DFT results

Pb4SnS5 [C2/m], (010) surface, 4.1 Å film
functional: DFT-LDA
calculated bandgap energy: 1.43 eV
expt.: bulk Pb0.8Sn0.2S (alloy, Pnma): band gap 1.22 eV (295 K, diffuse reflectance)

monoclinic Sc3SiSe2 [C2/c], (010) face, 17.2 Å film
functional: DFT (r2SCAN)
calculated bandgap energy: 0.00 eV

SrGaBi [Pnma]
functional: rev-vdW-DF2
calculated bandgap energy: 0.00 eV

monoclinic ordered Cd0.5Zn0.5S [Cm]
functional: HISS
calculated bandgap energy: 3.02 eV

rhombohedral Zn3Mg2STe4 [R3m], (11-20) face, 4.3 Å film
functional: HSEsol
calculated bandgap energy: 3.38 eV

GaAl2As2Sb [Imm2]
functional: HSE12s
calculated bandgap energy: 1.62 eV

Y3RhGa3Sn2 intermetallic, (10-10)-cut slab, about 12 Å thick (on the ordered crystal's own axes), with Pb for the outermost Sn
functional: DFT (r2SCAN)
calculated bandgap energy: 0.00 eV

rock-salt ThC [Fm-3m], (001) surface, 13.2 Å film
functional: hybrid DFT (HSE06)
calculated bandgap energy: 0.00 eV
expt.: bulk ThC (Fm-3m): band gap 0 eV (a metal, no gap)

monoclinic ordered Cd0.2Hg0.8S [Cm]
functional: hybrid DFT (HSE06)
calculated bandgap energy: 0.68 eV

tetragonal RhNi3 intermetallic [I4/mmm], (100) face, 7.1 Å film
functional: hybrid DFT (HSE06)
calculated bandgap energy: 0.00 eV

Mn2AgAl3 [P4/mmm], (110) surface, 7.8 Å film
functional: hybrid DFT (HSE06)
calculated bandgap energy: 0.00 eV

monoclinic strontium selenite [P2_1/m]
functional: HSE12
calculated bandgap energy: 5.52 eV